MACE-MPA-0 (machine-learned potential) gives PtNiGeSi [Pmn21] an enthalpy of formation of -0.5 eV per atom. PET-OMAD-S (machine-learned potential) gives CsCl-type AgZn an enthalpy of formation of -0.1 eV per atom. In the lab, it shows a formation enthalpy of -13 kJ/mol. PW91 predicts that Al2O6PbZr [R32, rhombohedral] (remark: doubtful: it includes the strain energy of another functional's geometry) has an enthalpy of formation of -2.6 eV per atom. optB88-vdW gives SnNb3C2Ge2 [P3m1] (remark: doubtful: it includes the strain energy of another functional's geometry) an enthalpy of formation of 0.4 eV per atom. DFT-PBEsol gives Ca2Cl5Hf2Sn [Immm, orthorhombic] an enthalpy of formation of -1.4 eV per atom. SevenNet-0 (machine-learned potential) gives Mg3O2Te [P-3m1] (remark: doubtful: it relaxed to a cell whose proportions differ from the given one's by over 8%) an enthalpy of formation of -1.7 eV per atom. MACE-MPA-0 (machine-learned potential) predicts that Nb2O8TiZr [Pmm2, orthorhombic] has an enthalpy of formation of -2.9 eV per atom. DFT-PBEsol predicts that Br2CuFTa [Pmmm, orthorhombic] has an enthalpy of formation of -0.6 eV per atom.